Calculations on In4Ge2TeS [I-4] with MACE-MPA-0 (machine-learned potential) yield an arithmetic mean of the Voigt and Reuss shear moduli of 14.80 GPa, a VRH Young's modulus of 39.81 GPa, a maximum zone-centre phonon frequency ω_max of the modelled cell of 223.7 cm^-1, an E_mix (ref. In2GeTe and In2GeS, both I-42d) of 0.831 meV per atom, a Poisson's ratio νH in the Hill approximation of 0.345 and a longitudinal acoustic velocity (polycrystalline average) of 3.487 km/s.

Calculations on Sn2Pb3Si3 [Cmm2, orthorhombic] (-1% biaxial strain in the (001) plane) with hybrid DFT (HSE06) yield a calculated band-gap energy of 0.00 eV.

With DFT (r2SCAN), we obtain for L12 ZrPt3 [Pm-3m] an average volume per atom of 16.3 Å^3/atom. Measurements on it find a volume of 15.88 Å³/atom (diffraction).

With DFT (LDA), we obtain for ScAlN2 [P-4m2] (+2% biaxial strain in the (001) plane) a calculated band-gap energy of 1.95 eV.

Calculations on W [Pm-3n, cubic] (+1% uniaxial strain along [110]) with DFT (PBEsol) yield a lowest zone-centre optic mode frequency (negative when imaginary) of 98.38 cm^-1.

Calculations on HfAuIn [F-43m, cubic] (+2% biaxial strain in the (001) plane) with PBE0 yield a calculated band-gap energy of 1.08 eV.

With DFT (r2SCAN), we obtain for CsAgTe [P-6m2, hexagonal] an average volume per atom of 37.8 Å^3/atom.

With DFT (r2SCAN), we obtain for NiBiSe [Pmn21] a ΔHf of -0.25 eV/atom.

Calculations on SrAu2GeS2Se2 [C2, monoclinic] with TASK yield a directionally averaged hole effective mass (harmonic mean) of 0.723 mₑ.

Calculations on Ba2AlTaO6 [Fm-3m, cubic] with evGW@r2SCAN yield a calculated direct band gap of 6.100 eV.

With MACE-MPA-0 (machine-learned potential), we obtain for Al4SbAsBi2 [I-4, tetragonal] an elastic stiffness constant C44 of 27.77 GPa, a Poisson's ratio νH in the Hill approximation of 0.317, a longitudinal acoustic velocity (polycrystalline average) of 3.961 km/s, a transverse wave speed cT in a polycrystalline solid of 2.050 km/s and a Debye characteristic temperature from elastic data of 220.9 K.

Calculations on half-Heusler ErPtBi with HSEsol yield a D(E) averaged from about 0.2 eV below to about 0.2 eV above EF of 0.031 states/eV per atom, a spin polarization ratio near the Fermi energy of -8.05 % and a max. atomic spin moment ms of 3.020 μ_B.